Simulation summary

crystal; symmetry; case; measured; functional; remark; result
boron nitride; -; freestanding sheet; -; PET-MAD-S 1.6+D3(BJ) (machine-learned potential); -; average two-dimensional elastic modulus E2D 247.3 N/m
cubic NbNiAl2; Fm-3m; external pressure of 4.5 GPa; -; PBEsol; -; "electronic density of states near the Fermi level (within about 0.2 eV) 0.964 states/eV per atom; mean carrier speed at the Fermi energy 2.879 10⁵ m/s"
BaYAs; I4/mmm; -; -; PBE; -; calculated Eg 0.00 eV
rhombohedral Si3GeO8; R-3; -; -; HSE06@PBE; -; calculated minimum direct band gap 4.700 eV
tetragonal VIr2NiSi4; P4/mmm; -; -; PET-OMat-S (machine-learned potential); -; lowest optical-branch frequency at the BZ center (negative for an imaginary mode) 51.70 1/cm
rhombohedral Cu2NbBiO6; R-3; -; -; SevenNet-l3i5 (machine-learned potential); -; "G_VRH 32.05 GPa; Young's modulus (Voigt–Reuss–Hill average) 88.44 GPa; elastic stiffness c11 218.4 GPa; elastic stiffness c12 163.1 GPa; elastic stiffness c13 92.20 GPa; elastic stiffness c33 109.6 GPa"
trigonal B2NP; P3m1; -1% (11-20) biaxial strain; -; PBE; -; "a 2.878 angstrom; unit-cell parameter c 4.822 angstrom; density 3.176 g/cm^3; ⟨dNN⟩ 1.683 angstrom; shortest center-to-vertex distance in the P coordination polyhedron 1.841 angstrom; largest P–ligand distance in the first coordination shell 1.958 angstrom"
rhombohedral AgAsO3; R3m; -; -; PBE; doubtful: it relaxed to a cell whose proportions differ from the given one's by over 8%; lowest optical-branch frequency at the BZ center (negative for an imaginary mode) -155.8 1/cm
tetragonal Zr2Ni; I4/mcm; external pressure of 6 GPa; Zr2Ni (I4/mcm) at ambient pressure: band gap 0 eV (a metal, no gap); r2SCAN; -; calculated Eg 0.00 eV
monoclinic Pb3CdSe4; C2/m; +3% (100) biaxial strain; -; PBE0@PBE; -; calculated Eg 1.72 eV
orthorhombic Cs2PtH3F3; Fmm2; -; -; PBE0; -; calculated Eg 4.68 eV
hexagonal gold monoiodide; P63mc; -; AuI (P42/ncm): volume 32.48 Å³/atom (diffraction); r2SCAN; -; volume per atom 33.8 Å³/atom